DFT results

formula & space group & case & experiment & functional & remark & result \\
\hline
hexagonal ClMn$_{2}$Sb & P$\bar{6}$m2, #187 & - & - & DFT (PBE) & - & calculated smallest direct gap 0.493 eV \\
rhombohedral HgPbTe$_{2}$ & R3m, #160 & - & - & GLLB-SC & - & calculated band gap 0.88 eV \\
Sr2ZnWO6 & Fm-3m & at 8 GPa & Sr2ZnWO6 (P21/c) at ambient pressure: highest zone-centre phonon = 855 cm⁻¹ (powder, Raman) & DFT (PBE) & without LO-TO splitting & highest zone-center phonon 884 cm-1 \\
tetragonal Se$_{2}$Si & I$\bar{4}$2d, #122 & - & Se2Si (phase not stated): band gap = 2.4 eV & hybrid DFT (HSE06) & - & calculated band gap 3.11 eV \\
GaAl2N3 & Cm & -3.6% uniaxial strain along [100] & - & SevenNet-l3i5 (machine-learned potential) & - & energy relative to the unstrained cell 12.61 meV/atom; uniaxial stress, positive in tension -10.19 GPa \\
monoclinic As$_{2}$Ga$_{3}$InN$_{2}$ & Pm, #6 & uniaxial strain ε = +1% along [010] & - & DFT (r2SCAN) & - & density of states within about 0.2 eV of the Fermi level 0.096 states/eV per atom; energy relative to the unstrained cell 0.620 meV/atom; uniaxial stress, positive in tension 1.120 GPa \\
rhombohedral Ge$_{2}$SSe & R$\bar{3}$m, #166 & - & - & DFT (PBE) & - & lowest optical phonon at the zone centre (negative if imaginary) -112.4 cm⁻¹ \\
LaThRu6B4 & P6/mmm & -3% biaxial strain in the (10-10) plane, other dimensions held & - & MACE-MPA-0 (machine-learned potential) & - & energy relative to the unstrained cell 38.29 meV/atom; mean in-plane stress, positive in tension -15.94 GPa \\
tetragonal O$_{6}$SnSr$_{2}$Ti & I4/m, #87 & at a pressure of 6 GPa & - & hybrid DFT (HSE06) & - & calculated smallest direct gap 5.061 eV \\
orthorhombic Al$_{3}$AsGa$_{2}$P$_{4}$ & Imm2, #44 & - & - & DFT (r2SCAN) & - & formation energy -0.63 eV/atom \\
rhombohedral Al$_{3}$Ni & R$\bar{3}$m, #166 & uniaxial strain ε = +0.75% along [0001] & - & EAM (force field) & doubtful: it relaxed to a cell whose proportions differ from the given one's by over 8% & energy relative to the unstrained cell 0.361 meV/atom; uniaxial stress, positive in tension 1.074 GPa \\
tetragonal Ca$_{2}$O$_{6}$PbTi & P4/mmm, #123 & - & - & DFT (r2SCAN) & - & calculated band gap 0.77 eV \\